First-principles data

Calculations on InAlO3 [R3c] (+1% biaxial strain in the (0001) plane) with DFT (LDA) yield a calculated Eg^dir of 2.353 eV. With HSEsol, we obtain for rhombohedral HfZr4O10 [R-3m, no. 166] (20 GPa) a calculated Eg^dir of 5.548 eV. Calculations on monoclinic Ge4OS3 [Pm, no. 6] (-2.4% strain along [010], no Poisson relaxation) with rev-vdW-DF2 yield a calculated Eg^dir of 1.374 eV. Calculations on monoclinic ZrSn2S6 [C2/m, no. 12] ((001) in-plane biaxial strain of -2.25%, no out-of-plane cell relaxation) with DFT (LDA) yield a calculated Eg^dir of 1.082 eV. Calculations on tetragonal ZnHgI4 [P-4m2, no. 115] ([100] axis strained uniaxially by -0.8%) with HSE06@PBE yield a calculated Eg^dir of 2.485 eV. With GW (G0W0 from LDA), we obtain for KTaO3 [Pm-3m] (+2.4% biaxial strain in the (111) plane, other dimensions held) a calculated Eg^dir of 4.035 eV. As measured, unstrained KTaO3 (Pm-3m) has a smallest direct gap of 4.35 eV (single crystal, spectroscopic ellipsometry). Calculations on monoclinic tantalum(V) oxide [Cm, no. 8] ([100], [010] shear strain component = +3%) with DFT-HSE06 yield a calculated Eg^dir of 4.644 eV. When unstrained Ta2O5 (Amm2) is measured, the band gap is 4.0 eV (powder, diffuse reflectance). Calculations on monoclinic HfZrSi2O8 [Pm, no. 6] (with the lattice vectors of HfZrTi2O8) with SCAN yield a calculated Eg^dir of 4.778 eV. Calculations on a sheet of WMoS3Te with DFT-PBEsol yield a calculated Eg^dir of 1.712 eV. Calculations on α-magnesium antimonide (+1% (11-20) biaxial strain) with GW (G0W0 from PBE) yield a calculated Eg^dir of 1.661 eV. With PBE+D3(BJ), we obtain for tetragonal CsPb2Cl5 (3 GPa) a calculated Eg^dir of 3.903 eV. Calculations on cubic SrPbTi2O6 [Fm-3m, no. 225] with DFT-PBE yield a calculated Eg^dir of 1.932 eV. Calculations on a sheet of InS with DFT-PBEsol yield a calculated Eg^dir of 2.292 eV. Calculations on trigonal Mg3H4O5 [P-3m1, no. 164] (+2.4% strain along [1-100], no Poisson relaxation) with PBEsol+D3 yield a calculated Eg^dir of 3.808 eV. With DFT-PBE, we obtain for rhombohedral sodium bismuth sulfide [R-3m, no. 166] (+1.6% (0001) biaxial strain) a calculated Eg^dir of 1.492 eV. Measurements on NaBiS2 (alloy, Fm-3m) find a band gap of 1.4 eV (nanostructure, optical absorption). Calculations on InBN2 [P3m1] (on the lattice of GaBN2) with DFT (LDA) yield a calculated Eg^dir of 1.568 eV. With DFT-HSE06, we obtain for trigonal Zn2SeS [P3m1, no. 156] ([11-20] axis strained uniaxially by -1%) a calculated Eg^dir of 2.669 eV. Calculations on trigonal GaAlN2 [P3m1, no. 156] with HSE06+D3(BJ) yield a calculated Eg^dir of 4.066 eV. Calculations on InAlS3 [Cm] (-1% uniaxial strain along [010]) with PBE+D3(BJ) yield a calculated Eg^dir of 1.890 eV. Calculations on wurtzite zinc(II) selenide (+2.4% (10-10) biaxial strain) with HSE06@PBE yield a calculated Eg^dir of 1.859 eV. In the lab, unstrained ZnSe (wurtzite, P63mc) shows a band gap of 2.8 eV (0 K, direct). Calculations on orthorhombic K2PbWF12 [Cmmm, no. 65] with PBE0@PBE yield a calculated Eg^dir of 5.444 eV. With HSE06@PBE, we obtain for zincblende gallium(III) phosphide (+0.8% (001) biaxial strain) a calculated Eg^dir of 2.307 eV. Experimentally, unstrained GaP (zincblende, F-43m) has a smallest direct gap of 2.78 eV (300 K). Calculations on Sr2TiN2I2 [I4/mmm] (at 10 GPa) with LDA (VWN) yield a calculated Eg^dir of 0.406 eV. With HSE06@PBE, we obtain for Ge5SiN8 [R-3m] (-3% biaxial strain in the (0001) plane) a calculated Eg^dir of 3.312 eV. With DFT-PBEsol, we obtain for Hf3TiO8 [Cmmm] (on the lattice of Hf3ZrO8) a calculated Eg^dir of 1.598 eV. Calculations on Mg2GeSiN4 [Pc] (-0.75% uniaxial strain along [001]) with DFT (LDA) yield a calculated Eg^dir of 3.542 eV. Calculations on tetragonal titania [P42/nmc, no. 137] with DFT-HSE06 yield a calculated Eg^dir of 4.033 eV. In the lab, TiO2 (anatase, I41/amd) shows a smallest direct gap of 3.98 eV (experiment quoted from earlier work). Calculations on monoclinic sodium hydrogen selenate [P21/c, no. 14] with HSE06@PBE yield a calculated Eg^dir of 5.804 eV. With HSEsol, we obtain for a sheet of tin(IV) selenide a calculated Eg^dir of 1.818 eV. Calculations on rhombohedral InGa3O6 [R3, no. 146] ([0001] axis strained uniaxially by -1.5%) with HSE06@PBE yield a calculated Eg^dir of 3.966 eV. As measured, In0.5Ga1.5O3 (alloy, monoclinic beta-Ga2O3 type (dominant), C2/m) has a band gap of 4.55 eV (film). With DFT-PBE, we obtain for orthorhombic Ga4AlP5 [Imm2, no. 44] (-1.5% (010) biaxial strain) a calculated Eg^dir of 1.517 eV. Calculations on h-BN [P63/mmc] (-2% biaxial strain in the (0001) plane) with GW (G0W0 from PBE) yield a calculated Eg^dir of 5.358 eV. In the lab, BN (hexagonal (h-BN), P63/mmc) shows a smallest direct gap of 6.4 eV (film, 300 K, photocurrent spectroscopy).